Simulation summary

ZnIr2Sc3 (P4/mmm) by DFT-PBEsol => calculated density 9.628 g/cm^3, average nearest-neighbour interatomic distance 2.774 Å, lattice parameter a 3.171 Å, length of lattice vector c 10.03 Å, mean Ir-site bond distance (CN = 8) 2.768 Å
AlBaO3 (Pm-3m) by DFT-r2SCAN => calculated density 5.901 g/cm^3, average nearest-neighbour interatomic distance 2.117 Å, lattice parameter a 3.909 Å, mean Al-site bond distance (CN = 6) 1.955 Å
InAl7As7Bi (Cm) by DFT-HSE06 => calculated density 4.403 g/cm^3, average nearest-neighbour interatomic distance 2.479 Å, lattice parameter a 13.56 Å, b 4.106 Å, length of lattice vector c 14.26 Å, conventional-cell β 100.0 degrees
Al3ZnCo4 (P4/mmm) by DFT-r2SCAN => calculated density 7.033 g/cm^3, average nearest-neighbour interatomic distance 2.431 Å, lattice parameter a 2.824 Å, length of lattice vector c 11.31 Å, mean Al-site bond distance (CN = 8) 2.440 Å
MnOsSi2 (P21) by DFT-r2SCAN => calculated density 9.681 g/cm^3, average nearest-neighbour interatomic distance 2.389 Å, lattice parameter a 4.663 Å, b 4.745 Å, length of lattice vector c 4.673 Å, conventional-cell β 91.12 degrees
Sr2Au6Pb (Fm-3m) by DFT-r2SCAN => calculated density 11.62 g/cm^3, average nearest-neighbour interatomic distance 2.934 Å, lattice parameter a 9.633 Å, mean Pb-site bond distance (CN = 6) 2.793 Å
SrAg2Pt (Cmcm) by DFT-r2SCAN => calculated density 9.378 g/cm^3, average nearest-neighbour interatomic distance 2.831 Å, lattice parameter a 4.560 Å, b 10.29 Å, length of lattice vector c 7.523 Å, mean Ag-site bond distance (CN = 6) 2.919 Å
Cr3Ir (Pm-3n), +3% biaxial strain in the (001) plane by DFT-r2SCAN => calculated density 11.43 g/cm^3, smallest first-neighbour distance of iridium 2.566 Å, distance from iridium to the furthest atom in its first coordination sphere 2.629 Å
ScTlK2Cl6 (P4/mmm) by DFT-r2SCAN => calculated density 2.706 g/cm^3, average nearest-neighbour interatomic distance 2.773 Å, lattice parameter a 5.486 Å, length of lattice vector c 11.02 Å, mean K-site bond distance (CN = 12) 3.921 Å
double perovskite MoMgBa2O6 by DFT-PBEsol => calculated density 6.211 g/cm^3, average nearest-neighbour interatomic distance 2.129 Å, lattice parameter a 8.067 Å, mean Ba-site bond distance (CN = 12) 2.854 Å [lab value: a = 8.084 Å]
Pd6CrMn2 (Fmmm) by DFT-PBEsol => calculated density 10.34 g/cm^3, average nearest-neighbour interatomic distance 2.623 Å, lattice parameter a 3.980 Å, b 10.85 Å, length of lattice vector c 11.90 Å, mean Cr-site bond distance (CN = 12) 2.687 Å
ordered SrTe0.5Se0.5 (P4/mmm) by DFT-r2SCAN => calculated density 5.126 g/cm^3, average nearest-neighbour interatomic distance 3.425 Å, lattice parameter a 5.588 Å, length of lattice vector c 3.961 Å, mean Sr-site bond distance (CN = 8) 3.425 Å
YIn2AlSb4 (I4/mmm) by DFT-r2SCAN => calculated density 6.183 g/cm^3, average nearest-neighbour interatomic distance 2.929 Å, lattice parameter a 6.100 Å, length of lattice vector c 12.02 Å, mean first-shell distance at the Sb site 3.000 Å
Pb2Sn2HgS5 (Cm), Cm order with 62% unlike pairs by DFT-r2SCAN => calculated density 6.466 g/cm^3, average nearest-neighbour interatomic distance 2.629 Å, lattice parameter a 34.62 Å, b 4.189 Å, length of lattice vector c 7.264 Å, conventional-cell β 99.12 degrees
Cr2CaO5 (P21/m) by DFT-PBEsol (remark: not the ground state) => calculated density 3.887 g/cm^3, average nearest-neighbour interatomic distance 1.835 Å, lattice parameter a 4.766 Å, b 3.554 Å, length of lattice vector c 11.30 Å, conventional-cell β 90.29 degrees
Ni3Fe2Ge (P-3m1) by DFT-r2SCAN => calculated density 8.555 g/cm^3, average nearest-neighbour interatomic distance 2.384 Å, lattice parameter a 4.021 Å, length of lattice vector c 9.990 Å, mean first-shell distance at the Ni site 2.601 Å
Pd2Nb2GeSi (Pmc21) by DFT-r2SCAN => calculated density 8.936 g/cm^3, average nearest-neighbour interatomic distance 2.510 Å, lattice parameter a 3.771 Å, b 7.551 Å, length of lattice vector c 6.517 Å, mean Nb-site bond distance (CN = 13) 2.920 Å
Ag2MgGeSe4 (I-42m) by DFT-HSE06 => calculated density 5.011 g/cm^3, average nearest-neighbour interatomic distance 2.475 Å, lattice parameter a 5.828 Å, length of lattice vector c 12.27 Å, mean Se-site bond distance (CN = 4) 2.573 Å
La2AsTe (Cmme) by DFT-r2SCAN => calculated density 6.231 g/cm^3, average nearest-neighbour interatomic distance 3.102 Å, lattice parameter a 8.926 Å, b 12.70 Å, length of lattice vector c 9.032 Å, mean As-site bond distance (CN = 6) 3.107 Å
CdAg2SiTe4 (Ama2) by DFT-r2SCAN => calculated density 5.657 g/cm^3, average nearest-neighbour interatomic distance 2.650 Å, lattice parameter a 9.411 Å, b 8.916 Å, length of lattice vector c 12.13 Å
Co3Al (Pm-3m), +3% isotropic strain within the (001) plane by DFT-PBEsol => calculated density 7.727 g/cm^3, average nearest-neighbour interatomic distance 2.460 Å, smallest first-neighbour distance of cobalt 2.460 Å, distance from cobalt to the furthest atom in its first coordination sphere 2.569 Å, strain perpendicular to the (001) plane -5.894 %
Al6V2Ta3 (Cmmm) by DFT-r2SCAN => calculated density 7.801 g/cm^3, average nearest-neighbour interatomic distance 2.617 Å, lattice parameter a 4.337 Å, b 28.37 Å, length of lattice vector c 2.791 Å, mean V-site bond distance (CN = 13) 2.854 Å
BiInAu2 (Pmmm) by DFT-PBEsol => calculated density 12.55 g/cm^3, average nearest-neighbour interatomic distance 2.870 Å, lattice parameter a 4.026 Å, b 4.092 Å, length of lattice vector c 5.763 Å, mean Au-site bond distance (CN = 10) 3.343 Å
SnBa4H10 (I4/m) by DFT-HSE06 => calculated density 3.878 g/cm^3, average nearest-neighbour interatomic distance 2.587 Å, lattice parameter a 9.719 Å, length of lattice vector c 6.148 Å, mean first-shell distance at the H site 2.881 Å
ordered Mg0.5Zn0.5O (I41/amd) by DFT-r2SCAN => calculated density 5.309 g/cm^3, average nearest-neighbour interatomic distance 2.096 Å, lattice parameter a 4.228 Å, length of lattice vector c 8.517 Å, mean Mg-site bond distance (CN = 6) 2.106 Å
IrLi2AgH6 (P-3m1) by DFT-HSE06 => calculated density 4.932 g/cm^3, average nearest-neighbour interatomic distance 1.794 Å, lattice parameter a 4.782 Å, length of lattice vector c 5.441 Å, mean Ag-site bond distance (CN = 6) 2.222 Å
Ir2CrTe4 (C2/m) by DFT-PBEsol => calculated density 10.09 g/cm^3, average nearest-neighbour interatomic distance 2.672 Å, lattice parameter a 12.89 Å, b 4.089 Å, length of lattice vector c 7.040 Å, conventional-cell β 122.8 degrees
Ni5Co3Mn2 (P4/mmm) by DFT-PBEsol => calculated density 9.189 g/cm^3, average nearest-neighbour interatomic distance 2.425 Å, lattice parameter a 2.425 Å, length of lattice vector c 17.83 Å, mean Co-site bond distance (CN = 12) 2.454 Å
NbBiSe4 (Pnna) by DFT-PBEsol => calculated density 6.713 g/cm^3, average nearest-neighbour interatomic distance 2.588 Å, lattice parameter a 7.424 Å, b 14.73 Å, length of lattice vector c 5.588 Å, mean Nb-site bond distance (CN = 6) 2.561 Å
Xe (Im-3m) by HSE06+D3 => calculated density 2.994 g/cm^3, average nearest-neighbour interatomic distance 4.557 Å, lattice parameter a 5.262 Å, minimum Xe–neighbor distance d_min 4.557 Å [lab value: Xe (solid, Fm-3m): density = 3.78 g/cm³ (solid, cryogenic)]
PdW4 (Fmmm) by DFT-r2SCAN => calculated density 17.79 g/cm^3, average nearest-neighbour interatomic distance 2.724 Å, lattice parameter a 3.216 Å, b 4.401 Å, length of lattice vector c 22.20 Å, mean W-site bond distance (CN = 14) 2.917 Å
Al9Co2Sr (P6/mmm) by DFT-r2SCAN => calculated density 3.586 g/cm^3, average nearest-neighbour interatomic distance 2.498 Å, lattice parameter a 7.845 Å, length of lattice vector c 3.896 Å, mean Co-site bond distance (CN = 9) 2.437 Å [lab value: density = 3.49 g/cm³ (single crystal, measured density), a = 7.91, c = 3.96 Å (single crystal, X-ray diffraction)]